Simulation summary

According to PET-OMat-S (machine-learned potential), TaMnO₄ (space group P2/c) has a V/N of 11.4 Å3/atom.
At the PET-OMat-S (machine-learned potential) level, AlGaPd₂Co₂Ti₂ (space group P4̄m2) shows a V/N of 14.0 Å3/atom.
At the MACE-MPA-0 (machine-learned potential) level, ZrGeO₄ (space group Cm) shows a V/N of 13.5 Å3/atom. In experiments on ZrGeO4 (I41/a), the volume is 10.41 Å³/atom (diffraction).
According to PET-OMAD-S (machine-learned potential), NbMo (space group Pm-3m) has a V/N of 16.3 Å3/atom.
According to rVV10, C4H7BrClNS2 (space group Cc) (at 2 GPa) has a V/N of 11.7 Å3/atom.
At the SevenNet-l3i5 (machine-learned potential) level, MnCoPtAl (space group F-43m) (-0.5% biaxial strain in the (110) plane) shows a V/N of 13.3 Å3/atom.
According to DFT-PBEsol, cubic FeLaO₃ (space group Pm3̄m) (remark: doubtful) has a V/N of 11.0 Å3/atom. Experimentally, FeLaO3 (Pnma) has a volume of 12.11 Å³/atom (diffraction).
At the DFT-r2SCAN level, Zr₃HfSb₂As₂ (space group P3m1) shows a V/N of 22.2 Å3/atom.
According to DFT-PBEsol, NiFe₃Ir₃ (space group Cmcm) has a V/N of 12.3 Å3/atom.
At the PET-OMAD-S (machine-learned potential) level, InZr₃N₂ (space group P6₃/mmc) shows a V/N of 15.2 Å3/atom.
At the SevenNet-l3i5 (machine-learned potential) level, InAl5As3P3 (space group P3m1) (-2.25% uniaxial strain along [11-20]) shows a V/N of 22.7 Å3/atom.
According to DFT-r2SCAN, TiSi (space group Cmmm) has a V/N of 14.4 Å3/atom.
At the PET-OMat-S (machine-learned potential) level, CuNiLaNaAs₂ (space group P6̄m2) ((0001) biaxial strain, ε = -0.8%) shows a V/N of 20.4 Å3/atom.
According to DFT-PBEsol, Sc₂O₃ (space group Pbca) ((100) biaxial strain, ε = +2.4%) has a V/N of 11.6 Å3/atom. In experiments on unstrained Sc2O3 (Ia-3), the volume is 11.96 Å³/atom (diffraction).
According to DFT-HSE06, TaMoAuAl5 (space group Pmm2) (+1% biaxial strain in the (100) plane) has a V/N of 15.7 Å3/atom.
At the DFT-PBEsol level, CaSr₂NAs (space group P4/mmm) shows a V/N of 24.0 Å3/atom.